First-principles data

crystal  symmetry  case  theory  remark  result  experimental value
Lu₄SrBa₂O₉  R3, rhombohedral  -  MACE-MPA-0 (machine-learned potential)  -  bulk modulus B0 113 GPa  -
IrFe₄  I4/m, tetragonal  -  GGA-PBEsol  -  bulk modulus B0 211 GPa  -
CuYSi  P4/nmm, tetragonal  neutral missing Si atom (v(Si)), 24-atom cell, chemical potentials of the pure elements  r²SCAN  -  defect formation energy 2.96 eV  -
A15 Mo3Si  Pm-3n  Co substituting for Mo, 1 in 24  r²SCAN  -  substitution energy E_sub 1.24 eV  -
In₃AuMg₁₂  P4/mmm, tetragonal  Pb substitutional on In (Pb(In)) (site 1 of 2), substituted fraction x = 1/6  LDA  -  D(E) averaged from about 0.4 eV below to about 0.4 eV above EF 0.420 states/eV per atom  -
Ti6N2O  P-31m  -  WC  doubtful: it includes the strain energy of another functional's geometry  formation energy -1.71 eV atom⁻¹  -
Mo₃Mg₂O₈  P6₃mc, hexagonal  In substitutional on Mg (In(Mg)) (6-fold site), substituted fraction x = 1/4  r²SCAN+rVV10  doubtful: it includes the strain energy of another functional's geometry  substitution energy E_sub 3.07 eV  -
ZnSrBa₂  P4/mmm, tetragonal  neutral Zn self-interstitial (Znᵢ), 32-atom host supercell  HSE  -  D(E) averaged from about 0.4 eV below to about 0.4 eV above EF 0.892 states/eV per atom  -
Hf₅Si₃  P6₃/mcm, hexagonal  Fe substitutional on Si (Fe(Si)), substituted fraction x = 1/12  HSE  doubtful: it includes the strain energy of another functional's geometry  substitution energy E_sub 2.60 eV  -
ordered MoSe₀.₅Te₁.₅  -  sheet  GGA-PBEsol  -  D(E) averaged from about 0.4 eV below to about 0.4 eV above EF 0.319 states/eV per atom  -
SnCu₂Br₆  R3̄, rhombohedral  sheet, N = 2 layers  HSE06+D3  -  E_vac − E_VBM 6.76 eV  -
dizirconium carbide (Zr₂C)  C2/m, monoclinic  Cl substitutional on C (Cl(C)), substituted fraction x = 1/12  r²SCAN-L  doubtful: it includes the strain energy of another functional's geometry  substitution energy E_sub 1.13 eV  -
Sn2PtS6  C2/m  -  r²SCAN+D3(BJ)  -  directionally averaged hole effective mass (harmonic mean) 0.865 m₀  -
Al₄GaSc₃N₈  Cm, monoclinic  Ti substitutional on Sc (Ti(Sc)) (site 1 of 3), substituted fraction x = 1/6  GGA-PBEsol  -  net spin magnetic moment per cell 0.972 μ_B; largest local magnetic moment (spin contribution) 0.438 μ_B  -
Ni₃Co₃V  P6₃/m, hexagonal  -  GGA-PBEsol  -  formation energy -0.11 eV atom⁻¹  -
Hf₄C₂AsTe  P6̄m2, hexagonal  (112̄0)-oriented surface, 6.9 Å thick layer  HSE  -  work function φ 3.93 eV  -
BiSb₃SeTe₅  -  neutral missing Te atom (v(Te)) (site 2 of 5) in a sheet, 20-atom host supercell  GGA-PBEsol  -  thickness excluding van der Waals radii 7.430 Å; mean radial displacement of the defect's first coordination shell (positive outward) -0.149 Å; max. displacement of host atoms 0.380 Å  -
Nb₅Te₄  I4/m, tetragonal  (110)-oriented surface, 21.8 Å thick layer  HSE  -  D(E) averaged from about 0.2 eV below to about 0.2 eV above EF 0.421 states/eV per atom  -
MgScNi  P4/mmm  (101) surface, 9.1 Å film  HSE  doubtful: it includes the strain energy of another functional's geometry  surface formation energy 1.42 J m⁻²  -
CsCdBr3  P63/mmc  -  r²SCAN  -  cell parameter a 7.761 Å; c-axis length 6.763 Å  a = 7.675, c = 6.722 Å (X-ray diffraction)
Ni₃Pt₅Fe₂  P4/mmm, tetragonal  (101)-oriented surface, 10.6 Å thick layer  HISS  -  work function φ 4.49 eV  -
FeNbS₅  P2₁/m, monoclinic  -  HSE  doubtful: the cell's symmetry or starting geometry may have kept it from a lower structure  largest local magnetic moment (spin contribution) 1.456 μ_B  -
Mo₂WTa  P4/mmm, tetragonal  -  GGA-PBEsol  -  average volume per atom 15.9 A^3/atom  -
MoWTi₂C₄  R3m, rhombohedral  (112̄0)-oriented surface, 7.6 Å thick layer  PET-OMat-S (machine-learned potential)  -  surface formation energy 2.57 J m⁻²  -